Simulation summary

[r2SCAN] CaFe3Al9 [C2/m]: shear modulus = 76.2 GPa, Young's modulus = 183 GPa, Poisson's ratio ν = 0.20, crystallographic density Dx = 3.77 g/cc, bulk modulus = 102 GPa, elastic anisotropy index Aᵁ = 0.18
[r2SCAN] LaCuAuSi2 [I-4m2, No. 119]: shear modulus = 65.9 GPa, Young's modulus = 166 GPa, Poisson's ratio ν = 0.26, crystallographic density Dx = 8.26 g/cc, bulk modulus = 116 GPa, elastic anisotropy index Aᵁ = 0.24
[r2SCAN] erbium oxysulfide (Er2O2S) [P-3m1, No. 164]: shear modulus = 76.2 GPa, Young's modulus = 193 GPa, Poisson's ratio ν = 0.26, crystallographic density Dx = 8.38 g/cc, bulk modulus = 137 GPa, elastic anisotropy index Aᵁ = 0.12; vs experiment: density 8.16 g/cm³ (X-ray)
[r2SCAN] TiCoNiRh [Pmmm, No. 47]: shear modulus = 102 GPa, Young's modulus = 262 GPa, Poisson's ratio ν = 0.29, crystallographic density Dx = 8.91 g/cc, bulk modulus = 203 GPa, elastic anisotropy index Aᵁ = 0.83
[r2SCAN] Pd2US4 [I41/a]: shear modulus = 25.1 GPa, Young's modulus = 69.4 GPa, Poisson's ratio ν = 0.38, crystallographic density Dx = 7.02 g/cc, bulk modulus = 95.0 GPa, elastic anisotropy index Aᵁ = 2.6
[r2SCAN] LaPd2GaSi [P4/nmm]: shear modulus = 34.8 GPa, Young's modulus = 95.3 GPa, Poisson's ratio ν = 0.37, crystallographic density Dx = 7.89 g/cc, bulk modulus = 119 GPa, elastic anisotropy index Aᵁ = 1.3
[r2SCAN] KFe2As2 [I4/mmm, No. 139]: shear modulus = 22.9 GPa, Young's modulus = 56.8 GPa, Poisson's ratio ν = 0.24, crystallographic density Dx = 4.62 g/cc, bulk modulus = 35.5 GPa, elastic anisotropy index Aᵁ = 0.44; vs experiment: bulk modulus 40 GPa (tetragonal ThCr2Si2-type, powder, 300 K, high-pressure synchrotron XRD)
[r2SCAN] Mg2CuGa3 [Pmm2, No. 25]: shear modulus = 19.3 GPa, Young's modulus = 52.6 GPa, Poisson's ratio ν = 0.36, crystallographic density Dx = 5.19 g/cc, bulk modulus = 57.5 GPa, elastic anisotropy index Aᵁ = 5.4
[r2SCAN] HfZrCu2Ga2 [P-6m2]: shear modulus = 89.5 GPa, Young's modulus = 220 GPa, Poisson's ratio ν = 0.23, crystallographic density Dx = 9.11 g/cc, bulk modulus = 135 GPa, elastic anisotropy index Aᵁ = 0.11
[r2SCAN] BaFeCoP2 [I-4m2, No. 119]: shear modulus = 51.4 GPa, Young's modulus = 123 GPa, Poisson's ratio ν = 0.20, crystallographic density Dx = 5.68 g/cc, bulk modulus = 67.8 GPa, elastic anisotropy index Aᵁ = 0.31
[r2SCAN] GdBi2O4Cl [P4/mmm]: shear modulus = 38.3 GPa, Young's modulus = 98.4 GPa, Poisson's ratio ν = 0.28, crystallographic density Dx = 8.23 g/cc, bulk modulus = 68.3 GPa, elastic anisotropy index Aᵁ = 2.1
[r2SCAN] ditantalum nitride (Ta2N) [P-31m, No. 162]: shear modulus = 163 GPa, Young's modulus = 414 GPa, Poisson's ratio ν = 0.27, crystallographic density Dx = 15.7 g/cc, bulk modulus = 302 GPa, elastic anisotropy index Aᵁ = 0.17; vs experiment: Ta2N (P63/mmc): Young's modulus 350 GPa (as-sputtered, less dense than annealed film, on sapphire, nanoindentation); Ta2N (hexagonal): density 15.81 g/cm³; Ta2N (phase not stated): bulk modulus 360 GPa
[r2SCAN] Ni2InSe3 [P-3m1, No. 164]: shear modulus = 31.8 GPa, Young's modulus = 81.7 GPa, Poisson's ratio ν = 0.28, crystallographic density Dx = 6.82 g/cc, bulk modulus = 62.5 GPa, elastic anisotropy index Aᵁ = 0.61
[r2SCAN] yttrium fluoroselenide (YSeF) [P4/nmm, No. 129]: shear modulus = 52.1 GPa, Young's modulus = 133 GPa, Poisson's ratio ν = 0.28, crystallographic density Dx = 5.84 g/cc, bulk modulus = 98.7 GPa, elastic anisotropy index Aᵁ = 0.26
[r2SCAN] La2C2Se [C2/c, No. 15]: shear modulus = 31.9 GPa, Young's modulus = 83.5 GPa, Poisson's ratio ν = 0.31, crystallographic density Dx = 5.77 g/cc, bulk modulus = 73.6 GPa, elastic anisotropy index Aᵁ = 2.3
[r²SCAN+rVV10] cesium hexachloroselenate (Cs2SeCl6) [Fm-3m, No. 225]: shear modulus = 9.1 GPa, Young's modulus = 22.9 GPa, Poisson's ratio ν = 0.26, crystallographic density Dx = 3.48 g/cc, bulk modulus = 16.0 GPa, elastic anisotropy index Aᵁ = 0.38